We ran HSE06 hybrid DFT on In₃PtAu₂ (space group P4/mmm) (in the unit cell of Mg₃PtAu₂) and found that its average DOS within approximately ±0.2 eV of the Fermi level is 0.184 states/eV per atom.
When Pt2NiGa (space group P4/mmm) is calculated with MS-B86bl, the average DOS within approximately ±0.2 eV of the Fermi level is 0.465 states/eV per atom, the average Fermi velocity is 3.474 10⁵ m/s, the spin polarization near the Fermi level is -40.89 % and the largest local magnetic moment (spin contribution) is 0.678 μB.
We ran MACE-MPA-0 (machine-learned potential) on Au2GaTe3 (space group Cc) and found that its GH is 14.40 GPa, its Young's modulus (Voigt–Reuss–Hill average) is 39.22 GPa, its VRH Poisson's ratio is 0.362, its polycrystalline longitudinal sound velocity is 2.975 km s⁻¹, its transverse sound velocity vt of the polycrystalline aggregate is 1.385 km s⁻¹ and its Debye temperature from elastic constants is 147.5 K.
We ran DFT-LDA on Ti₆NiAl (space group Pm3̄) and found that its average DOS within approximately ±0.2 eV of the Fermi level is 1.311 states/eV per atom.
When AgInSiSe₄ (space group I4̄) is calculated with r2SCAN-L, the conduction-band effective mass is 0.20 m_0.
We ran DFT (PBEsol) on Mo₄CrW₅Co₂ (space group C2/m) (in the unit cell of Mo₄Mn₅CrCo₂) and found that its average DOS within approximately ±0.4 eV of the Fermi level is 0.879 states/eV per atom, its GH is 190.8 GPa, its Young's modulus (Voigt–Reuss–Hill average) is 518.9 GPa, its VRH Poisson's ratio is 0.359, its polycrystalline longitudinal sound velocity is 7.140 km s⁻¹ and its transverse sound velocity vt of the polycrystalline aggregate is 3.344 km s⁻¹.
We ran MACE-MPA-0 (machine-learned potential) on ordered HgSe₀.₅Te₀.₅ (space group I4̄2m) and found that its enthalpy of formation is -0.20 eV atom⁻¹.
We ran r2SCAN meta-GGA on In₆O (space group R3̄m) (remark: without LO-TO splitting) and found that its top zone-centre optical mode is 512 cm^-1.
When HfZrInAl (space group P4mm) is calculated with DFT (PBEsol) (remark: without LO-TO splitting), the top zone-centre optical mode is 306 cm^-1.
When 15R-ZnS is calculated with DFT (PBEsol), the conduction-band effective mass is 0.17 m_0. When ZnS (hexagonal (C6v)) is measured, the electron mass is 0.28 m_e (single crystal).
When PbO (space group P4/nmm) is calculated with rev-vdW-DF2, the volume is 18.8 Å³ per atom. Experimentally, it has a volume of 19.84 Å³/atom (diffraction).
We ran rev-vdW-DF2 on SnTe2 (space group P63mc) (-3% biaxial strain in the (0001) plane) (remark: doubtful: it relaxed to a cell whose proportions differ from the given one's by over 8%) and found that its volume is 30.6 Å³ per atom.